Calculated properties

When triclinic As3SbSe3Te3 (#1) is calculated with GGA-PBEsol, the unit cell dimension a is 3.956 Å, the lattice constant b is 6.907 Å and the c-axis lattice parameter is 9.844 Å. When tetragonal SrAg2As2 (#139) is calculated with GGA-PBE, the unit cell dimension a is 4.395 Å, the c-axis lattice parameter is 11.75 Å, the crystallographic density Dx is 6.633 g/cc, the average nearest-neighbor distance is 2.817 Å and the average distance d_avg from Sr to the 16 nearest atoms is 3.521 Å. When a two-dimensional crystal of Ta3CrSe8 is calculated with LDA, the unit cell dimension a is 3.392 Å, the lattice constant b is 11.60 Å, the average nearest-neighbor distance is 2.494 Å, the vertical distance between the top and bottom atoms is 3.354 Å and the average distance d_avg from Se to the 3 nearest atoms is 2.533 Å. We ran GGA-PBE on Zn substituting for Al (site 3 of 3) in In3Al3As5Sb (Cm) (11.1% Zn) and found that its unit cell dimension a is 14.08 Å, its lattice constant b is 4.273 Å, its c-axis lattice parameter is 12.07 Å, its average nearest-neighbor distance at the 4-coordinate dopant site is 2.517 Å and its lattice volume change on a per-atom basis is -0.176 %. When orthorhombic MoReS2Te2 (#44) is calculated with r²SCAN, the unit cell dimension a is 7.027 Å, the lattice constant b is 7.349 Å and the c-axis lattice parameter is 10.31 Å. We ran GGA-PBEsol on Fe substituting for Cd in cubic Cd4SeS3 (#215) (substitution level 1/16) and found that its unit cell dimension a is 5.849 Å, its average nearest-neighbor distance at the 4-coordinate dopant site is 2.341 Å and its lattice volume change on a per-atom basis is -1.611 %. When cubic LiPdGa2 (#225) is calculated with r²SCAN, the unit cell dimension a is 6.111 Å. In experiments on it, a = 6.055 Å (diffraction). When Ba substituting for K in K2CaC2O6 (R-3m) (1 in 8) is calculated with GGA-PBE, the unit cell dimension a is 5.452 Å, the average nearest-neighbor distance at the 12-coordinate dopant site is 2.951 Å and the lattice volume change on a per-atom basis is 1.584 %. When Bi substituting for Se (site 1 of 2) in trigonal Mo2S2SeTe (#156) (substitution level 1/6) is calculated with rVV10, the unit cell dimension a is 3.347 Å, the c-axis lattice parameter is 26.34 Å, the average nearest-neighbor distance at the 3-coordinate dopant site is 2.908 Å and the lattice volume change on a per-atom basis is 1.176 %. We ran GGA-PBEsol on cubic Fe2RhCo (#225) and found that its unit cell dimension a is 5.799 Å, its crystallographic density Dx is 9.318 g/cc, its average nearest-neighbor distance is 2.511 Å and its minimum interatomic distance is 2.511 Å. We ran GGA-PBE on tetragonal SnSiC2 (#122) and found that its unit cell dimension a is 4.744 Å, its c-axis lattice parameter is 9.314 Å, its crystallographic density Dx is 5.412 g/cc, its average nearest-neighbor distance is 1.980 Å and its minimum interatomic distance is 1.909 Å. When tetragonal BaPbGe2O6 (#123) is calculated with GGA-PBEsol, the unit cell dimension a is 3.887 Å, the c-axis lattice parameter is 7.754 Å, the crystallographic density Dx is 8.301 g/cc, the average nearest-neighbor distance is 2.093 Å and the average distance d_avg from Pb to the 12 nearest atoms is 2.729 Å. We ran GGA-PBEsol on rock-salt BaTe (Fm-3m) and found that its unit cell dimension a is 6.949 Å, its crystallographic density Dx is 5.243 g/cc, its average nearest-neighbor distance is 3.475 Å and its average distance d_avg from Ba to the 6 nearest atoms is 3.475 Å. Experimentally, it has a = 6.99 Å (powder, X-ray diffraction) and a density of 5.13 g/cm³ (298 K). We ran GGA-PBE on N substituting for O in Ba2ZrTiO6 (Fm-3m) (16.7% N) and found that its unit cell dimension a is 8.319 Å, its average nearest-neighbor distance at the 2-coordinate dopant site is 2.126 Å and its lattice volume change on a per-atom basis is 2.115 %. We ran GGA-PBE on GaAlSbAs (Cm) and found that its unit cell dimension a is 7.312 Å, its lattice constant b is 4.222 Å, its c-axis lattice parameter is 7.334 Å, its crystallographic density Dx is 4.562 g/cc, its average nearest-neighbor distance is 2.542 Å and its average distance d_avg from As to the 4 nearest atoms is 2.536 Å. When wurtzite aluminum nitride (#186) ((0001) biaxial strain, ε∥ = +1%) is calculated with GGA-PBEsol, the unit cell dimension a is 3.138 Å and the c-axis lattice parameter is 4.960 Å. In the lab, unstrained AlN (hcp, P63mc) shows a = 3.11, c = 4.975 Å. When a two-dimensional crystal of gallium(II) telluride is calculated with GGA-PBE, the unit cell dimension a is 4.135 Å, the lattice constant b is 7.156 Å, the average nearest-neighbor distance is 2.587 Å, the vertical distance between the top and bottom atoms is 5.017 Å and the average distance d_avg from Te to the 3 nearest atoms is 2.705 Å. When a two-dimensional crystal of antimony(III) telluride is calculated with LDA, the unit cell dimension a is 4.194 Å, the lattice constant b is 10.36 Å, the average nearest-neighbor distance is 2.895 Å, the vertical distance between the top and bottom atoms is 6.440 Å and the average distance d_avg from Te to the 3 nearest atoms is 2.977 Å. We ran GGA-PBE on As substituting for C in rhombohedral In2CTe (#160) (substitution level 1/7) and found that its unit cell dimension a is 4.093 Å, its average nearest-neighbor distance at the 4-coordinate dopant site is 2.747 Å and its lattice volume change on a per-atom basis is 4.435 %. We ran GGA-PBE on Cu substituting for Mg (site 2 of 2) in trigonal MgZn2O3 (#156) (substitution level 1/6) and found that its unit cell dimension a is 3.294 Å, its c-axis lattice parameter is 15.68 Å, its average nearest-neighbor distance at the 4-coordinate dopant site is 2.007 Å and its lattice volume change on a per-atom basis is -0.020 %. We ran GGA-PBEsol on Ga substituting for Ge (5-fold site) in orthorhombic CaBe2Ge2 (#67) (substitution level 1/12) and found that its unit cell dimension a is 5.622 Å, its lattice constant b is 5.644 Å, its c-axis lattice parameter is 9.877 Å, its average nearest-neighbor distance at the 5-coordinate dopant site is 2.379 Å and its lattice volume change on a per-atom basis is 0.066 %. We ran GGA-PBEsol on rhombohedral Ga4AlAs5 (#160) and found that its unit cell dimension a is 4.024 Å and its c-axis lattice parameter is 49.23 Å. We ran r2SCAN+D3(BJ) on I substituting for S (site 1 of 4) in monoclinic Mo3S4SeTe (#8) (substitution level 1/20) and found that its unit cell dimension a is 13.31 Å, its lattice constant b is 3.264 Å, its c-axis lattice parameter is 9.924 Å, its average nearest-neighbor distance at the 3-coordinate dopant site is 2.723 Å and its lattice volume change on a per-atom basis is 2.630 %. When rhombohedral MgZnO2 (#166) is calculated with r²SCAN, the unit cell dimension a is 3.001 Å, the c-axis lattice parameter is 14.63 Å, the crystallographic density Dx is 5.315 g/cc, the average nearest-neighbor distance is 2.107 Å and the minimum interatomic distance is 2.096 Å. When a sheet of TiSnSSe3 is calculated with GGA-PBE, the unit cell dimension a is 3.611 Å, the lattice constant b is 6.618 Å and the vertical distance between the top and bottom atoms is 3.141 Å. We ran GGA-PBE on Sb substituting for Sn (site 2 of 2) in orthorhombic TiSn3O8 (#21) (Sb doping level: 11.1%) and found that its unit cell dimension a is 5.623 Å, its lattice constant b is 10.42 Å, its c-axis lattice parameter is 5.629 Å, its average nearest-neighbor distance at the 6-coordinate dopant site is 2.074 Å and its lattice volume change on a per-atom basis is 0.942 %. We ran GGA-PBE on Al substituting for Zn (site 2 of 2) in tetragonal MgZn3O4 (#121) (substitution level 1/12) and found that its unit cell dimension a is 4.623 Å, its c-axis lattice parameter is 9.213 Å, its average nearest-neighbor distance at the 4-coordinate dopant site is 1.815 Å and its lattice volume change on a per-atom basis is -0.172 %. We ran GGA-PBE on tetragonal Nb2WCrN2 (#99) and found that its unit cell dimension a is 3.065 Å and its c-axis lattice parameter is 7.606 Å. We ran GGA-PBE on orthorhombic Ru2IrCuAl4 (#47) and found that its unit cell dimension a is 3.043 Å, its lattice constant b is 4.205 Å and its c-axis lattice parameter is 8.434 Å. When a sheet of ZrSnS2Te2 is calculated with GGA-PBEsol, the unit cell dimension a is 3.763 Å, the lattice constant b is 6.812 Å, the average nearest-neighbor distance is 2.654 Å, the vertical distance between the top and bottom atoms is 3.300 Å and the average distance d_avg from Te to the 3 nearest atoms is 2.951 Å. When orthorhombic ScInN2 (#38) is calculated with GGA-PBE, the unit cell dimension a is 4.610 Å, the lattice constant b is 4.611 Å and the c-axis lattice parameter is 13.84 Å. We ran GGA-PBEsol on cubic Rb2SbCl6 (#225) and found that its unit cell dimension a is 10.11 Å. As measured, it has a = 10.18 Å (K2PtCl6 type).